First-principles data

AM05 run on TlMgCl3 in Pm-3m finished: calculated band gap = 4.16 eV
r²SCAN run on ZnCd2MgO4 in Imma finished: calculated band gap = 0.99 eV
HSE run on WMo3N2 in Pmm2 finished: calculated band gap = 0.00 eV
N12-SX run on cristobalite-type AlPO4 in I-4, +0.75% [100] uniaxial strain finished: calculated band gap = 7.68 eV [experimental value: unstrained AlPO4 (phase not stated): optical gap = 8.1 eV]
GGA-PBEsol run on InPt2 in P-1 finished: calculated band gap = 0.00 eV
B3LYP+SOC run on ZrHfBr8 in P2 finished: calculated band gap = 4.30 eV
mBJ run on Al4PAs2Sb in P-42m, uniaxial [110] strain of +2.4%, laterally clamped finished: calculated band gap = 1.30 eV
HISS+SOC run on Na2SiN2 in C2/m, using the Na2CN2 cell parameters finished: calculated band gap = 3.08 eV
HISS run on GaCo2LiO4 in I-42m (remark: not the ground state) finished: calculated band gap = 3.97 eV
HSE run on SnGe2Te3 in Cm finished: calculated band gap = 0.70 eV
HSE03 run on HfCuAgSe3 in Cmcm, using the InCuHfSe3 cell parameters finished: calculated band gap = 0.62 eV
GGA-PBEsol run on AuZr3 in Pm-3n, using the Ti3Au cell parameters finished: calculated band gap = 0.00 eV
DD-PBE0 run on K3H2F in Immm, 1.5 GPa finished: calculated band gap = 7.03 eV
HISS run on Pt2Ti in I4/mmm finished: calculated band gap = 0.00 eV
r2SCAN+SOC run on Al2In2As3Sb in Pmm2 finished: calculated band gap = 0.67 eV
AM05 run on V2ZrTa2N5 in P3m1 finished: calculated band gap = 0.00 eV
r²SCAN run on Ba2Nb2O7 in C2/m, +3% uniaxial strain along [010], other dimensions held finished: calculated band gap = 4.74 eV
DD-RSH-CAM run on AgBa2As in R-3m, using the Ba2AgP cell parameters finished: calculated band gap = 1.03 eV
GGA-PBEsol run on Ru2CaAs2 in I4/mmm finished: calculated band gap = 0.00 eV
WC run on AlGa2BN4 in P-42m, shear strain of +1.5% between the [100] and [001] directions finished: calculated band gap = 2.94 eV
r2SCAN+rVV10 run on Cu2GeS3 in Imm2, +1.2% [001] uniaxial strain finished: calculated band gap = 0.00 eV [experimental value: unstrained Cu2GeS3 (Cc): band gap = 1.65 eV (powder, 295 K, quantum-efficiency edge)]
HSE run on PbHgSe in P3m1 finished: calculated band gap = 0.00 eV
GGA-PBEsol run on wurtzite CdS in P63mc, +1% [0001] uniaxial strain finished: calculated band gap = 1.06 eV [experimental value: unstrained CdS (wurtzite, P63mc): band gap = 2.5 eV]
HSE run on rhombohedral KNbO3 in R3m, +4.5% uniaxial strain along [11-20], other dimensions held finished: calculated band gap = 3.80 eV
HSE run on RuVHf4 in P4/mmm (remark: not the ground state) finished: calculated band gap = 0.00 eV
LDA run on CaGe in Cmcm finished: calculated band gap = 0.00 eV
HSE run on HZnOF in Pnma finished: calculated band gap = 4.76 eV [experimental value: HZnOF (Pna21): optical gap = 3.6 eV (298 K, direct transition assumed in Tauc analysis, UV-Vis Tauc plot)]
v2-sregTM run on Al2ZrHf3 in P-3m1, using the Hf3NbAl2 cell parameters finished: calculated band gap = 0.00 eV
r²SCAN run on NaCuO in I4/mmm finished: calculated band gap = 1.67 eV
r2SCANh run on Mg3BN3 in P4/mmm, at 8 GPa finished: calculated band gap = 1.25 eV
GGA-PBEsol run on Ga6AsSb5 in P3m1 finished: calculated band gap = 0.00 eV
HSE run on BiTl3Te4 in I4/mmm finished: calculated band gap = 0.00 eV